DFT results

Calculations on Cs2La2SSe3 in P3m1 with r2SCAN+D3(BJ) yield a ΔHf of -2.1 eV per atom. Calculations on P2S3 in P21/c with r2SCAN+D3(BJ)-ATM yield a ΔHf of -0.2 eV per atom. When P2S3 (phase not stated) is measured, the formation enthalpy is -19.2 kcal/mol (298 K). With r2SCAN, we obtain for Zn2SiO4 in I-42d a ΔHf of -2.2 eV per atom. In experiments on Zn2SiO4 (trigonal, R-3), the formation enthalpy is -1642 kJ/mol. Calculations on K3Ca2F7 in No. 139 with PET-MAD-S 1.6 (machine-learned potential) yield a ΔHf of -3.6 eV per atom. With r2SCAN, we obtain for TiNi6P4 in No. 187 a ΔHf of -0.6 eV per atom. With PET-MAD-S 1.6 (machine-learned potential), we obtain for NaCl-type LaN a ΔHf of -1.7 eV per atom. In experiments on it, the formation enthalpy is -316.9 kJ/mol (powder, 298 K, oxide melt solution calorimetry). Calculations on FeInF6 in No. 148 with r2SCAN (remark: not the ground state) yield a ΔHf of -2.7 eV per atom. With LDA, we obtain for CsMgAuS2 in No. 67 (remark: doubtful: it includes the strain energy of another functional's geometry) a ΔHf of -1.1 eV per atom. With r2SCAN+D3(BJ)-ATM, we obtain for Rb4AuHCl2 in No. 10 a ΔHf of -1.2 eV per atom. With PBEsol, we obtain for Sn2BO3Br in P321 a ΔHf of -1.7 eV per atom. With BEEF-vdW, we obtain for Ta4Nb7Mo in No. 139 a ΔHf of 0.0 eV per atom. With vdW-DF3-opt2, we obtain for Zn4SSeTe2 in Cm a ΔHf of -0.5 eV per atom. Calculations on Ga2AsBi in I-42d with TPSS (remark: doubtful: it includes the strain energy of another functional's geometry) yield a ΔHf of -0.1 eV per atom. Calculations on Ga7P5As2 in No. 160 with SevenNet-l3i5+D3(BJ) (machine-learned potential) yield a ΔHf of -0.4 eV per atom. With SCAN, we obtain for CoNiGeSi in No. 31 (remark: doubtful: it includes the strain energy of another functional's geometry) a ΔHf of -0.4 eV per atom. Calculations on ZrIr2As2 in No. 139 with HSE06 yield a ΔHf of -0.4 eV per atom.